Computed values

When the (001) surface of BaGeO3 [P212121] (6.4 Å film) is calculated with PBE0@PBE (remark: doubtful: the k-mesh, or the interpolation on it, may be too coarse), the EA is 0.97 eV.
We ran r2SCAN on the CoFe (100) surface [Cmmm, orthorhombic] (slab thickness = 5.6 Å) and found that its work function φ is 3.76 eV.
We ran LDA on the AlB2N3 (010) surface [Cm, monoclinic] (slab thickness = 4.0 Å) and found that its surface energy γ is 2.49 J m-2.
When Na3AuO [Pm-3m] is calculated with BLYP+D3(BJ), the hole effective mass (harmonic mean over directions) is 0.605 m_0.
When the CsRbH2 (11-20) surface [R-3m, rhombohedral] (slab thickness = 6.4 Å) is calculated with PBEsol, the ionization potential is 2.89 eV.
We ran LDA on Cd6SeSTe4 [P3, trigonal] and found that its electron band mass is 0.05 m_0.
When ZrTiO4 [C2/m] is calculated with MACE-MPA-0+D3(BJ) (machine-learned potential), the mean atomic volume is 13.6 Å³/atom.
When the (010) surface of diniobium pentoxide (Nb2O5) [Pmmn, orthorhombic] (slab thickness = 12.9 Å) is calculated with RPBE, the ionization potential is 5.63 eV. When Nb2O5 (phase not stated) is measured, the ionisation energy is 7.79 eV.
When Cd4Hg2S3Se3 [P3m1, trigonal] is calculated with PBEsol+D3(BJ), the calculated HOMO-LUMO energy gap ΔE_HL is 0.000 eV.
We ran MACE-MPA-0 (machine-learned potential) on Mg2LaNi [Cmcm] (remark: doubtful: it relaxed to a cell whose proportions differ from the given one's by over 8%) and found that its formation energy per atom is -0.25 eV per atom.
We ran LDA on ZrTiSi4 [Amm2, orthorhombic] and found that its DOS within ~0.4 eV of E_F is 0.264 states/eV per atom.
We ran LAK on a neutral iridium-on-silicon antisite defect in iridium monosilicide (IrSi) [P213, cubic] (calculated in a cell of 32 atoms) and found that its calculated HOMO-LUMO energy gap ΔE_HL is 0.000 eV.
When a nanosheet of Hf3S5Se [R3, rhombohedral] (3 ML) is calculated with HSE06@PBE, the calculated band gap E_g is 1.95 eV. In the lab, bulk Hf3S5Se (alloy, P-3m1) shows a band gap of 1.73 eV (300 K, optical absorption edge).
When Ba substituting for Pb in tetragonal PbTiO3 [P4mm] (1 in 6) is calculated with PBEsol (remark: doubtful), the c is 4.178 Å and the atomic volume change ΔΩ/Ω_0 is -0.626 %.
When the alpha-quartz silicon(IV) oxide (0001) surface [P3221, trigonal] (slab thickness = 5.5 Å) is calculated with HSE06@PBE, the ionization potential is 9.64 eV. In the lab, SiO2 (amorphous) shows an ionisation energy of 9.4 eV.
We ran PBE+D3(BJ) on a nanosheet of PdTa2S3Se3 [Cm, monoclinic] (2 ML) and found that its mean NN distance is 2.448 Å, its height difference Δz between the highest and lowest atoms is 9.739 Å and its mean interlayer spacing ⟨d⟩ is 5.961 Å.
When a nanosheet of HfTiS4 [P2/m, monoclinic] (2 ML) is calculated with PET-OMat-S+D3(BJ) (machine-learned potential), the cleaving energy is 0.46 J m-2.
When the neutral aluminum vacancy (site 2 of 2) in In2GaAl2P5 [Cm, monoclinic] (calculated in a cell of 30 atoms) is calculated with r2SCAN (remark: doubtful: the moment doesn't fit the electron count, so bands are partly filled on this k-mesh), the total spin moment per cell is 2.75 Bohr magnetons and the largest atomic spin magnetic moment is 0.335 Bohr magnetons.
When the NaGaTe2 (101) surface [I4/mcm, tetragonal] (slab thickness = 10.4 Å) is calculated with PBEsol, the EA is 4.02 eV.
We ran PBEsol on Mg2BiSb3O12 [Cmm2] and found that its calculated band gap E_g is 0.52 eV.
We ran PBEsol on Mg3CdO4 [Pm-3m, cubic] and found that its lattice parameter a is 4.395 Å.
We ran PBE on the Ga2S2Se (100) surface [Imm2, orthorhombic] (slab thickness = 7.5 Å) and found that its mean NN distance is 2.284 Å, its slab thickness between the outermost nuclei is 7.672 Å and its closest atom–atom distance is 2.233 Å.
We ran PBEsol on a strontium-for-sodium substitution in elpasolite cesium sodium lanthanum chloride (1 out of 4) and found that its lattice parameter a is 11.01 Å, its avg. dopant–NN distance (6 neighbors) is 2.767 Å and its atomic volume change ΔΩ/Ω_0 is 2.995 %.
When a nanosheet of MnZnCl4 [C2/m, monoclinic] (2 ML) is calculated with r2SCAN+rVV10, the largest atomic spin magnetic moment is 4.459 Bohr magnetons.